ordered SrZrTe0.5Se2.5 in P21/m by r²SCAN+D3 -> calculated VBM–CBM gap 0.00 eV
BeVO2(AsO4) in P1 by HSE -> calculated VBM–CBM gap 3.01 eV
NaCoSe in Pmma by r²SCAN -> calculated VBM–CBM gap 0.00 eV
BCTSe (BaCu2SnSe4) in Ama2 by HSE -> calculated VBM–CBM gap 1.54 eV; vs measured: band gap = 1.72 eV (orthorhombic)
Li7ONTe in Ima2 by HSE -> calculated VBM–CBM gap 3.75 eV
TlV2F7 in P-1 by HSE -> calculated VBM–CBM gap 2.10 eV
cadmium arsenide (Cd3As2) in P42/nmc by HSE -> calculated VBM–CBM gap 0.00 eV; vs measured: Cd3As2 (I41/acd): optical gap = 0.2 eV (5 K, infrared reflectivity)
Fe7Rh9 in Pm-3m by r²SCAN -> calculated VBM–CBM gap 0.00 eV
Ca2Fe3O8 in C2 by r²SCAN+U -> calculated VBM–CBM gap 0.53 eV
ScZrCoCu in F-43m by GGA-PBE -> calculated VBM–CBM gap 0.00 eV
Au2NbSe2 in Pm, spin-paired calculation by r²SCAN -> calculated VBM–CBM gap 0.00 eV
Ni9Bi in C2/m by r²SCAN -> calculated VBM–CBM gap 0.00 eV
zinc silicate phase III by HSE -> calculated VBM–CBM gap 4.66 eV; vs measured: Zn2SiO4 (willemite, R-3): band gap = 5.4 eV
Nb2ReIr in Fm-3m by r²SCAN -> calculated VBM–CBM gap 0.00 eV
NbW5B4 in Pmm2, spin-paired calculation by r²SCAN -> calculated VBM–CBM gap 0.00 eV
NaCuSnSe2 in P3m1 by HSE -> calculated VBM–CBM gap 1.10 eV
Lu2HgF8 in C2/m by r²SCAN -> calculated VBM–CBM gap 3.26 eV
SrTiNF3 in Cmc21 by r²SCAN+rVV10 -> calculated VBM–CBM gap 1.71 eV
Lu3SnC in Pm-3m by r²SCAN -> calculated VBM–CBM gap 0.00 eV
TlYZr2S6 in P63/mcm by HSE -> calculated VBM–CBM gap 1.88 eV
Cs2CuAlCl6 in I-42m by HSE -> calculated VBM–CBM gap 4.60 eV
Sr2LuWO6 in C2/m by r²SCAN+U -> calculated VBM–CBM gap 1.29 eV
TlAgB2Se4 in P2/m by HSE -> calculated VBM–CBM gap 0.97 eV
RbTaSe3 in Cmc21 by HSEsol -> calculated VBM–CBM gap 0.24 eV
hexagonal MnNiGe in P63/mmc by r²SCAN+rVV10 -> calculated VBM–CBM gap 0.00 eV
Tl7Fe2O2Cl8 in P4/mmm by r²SCAN -> calculated VBM–CBM gap 0.14 eV
NbNiPd in Imm2 by r²SCAN -> calculated VBM–CBM gap 0.00 eV
Bi2AuO4I in C2/m by HSE -> calculated VBM–CBM gap 2.29 eV
Be2As2O7 in Imm2 by HSE -> calculated VBM–CBM gap 3.62 eV
lithium nitridoborate (Li3BN2) in C2/m by r²SCAN+rVV10 -> calculated VBM–CBM gap 3.61 eV
Cs2YSb2 in Immm by HSE -> calculated VBM–CBM gap 0.57 eV
AgPbIrF6 in P312 by HSE -> calculated VBM–CBM gap 3.56 eV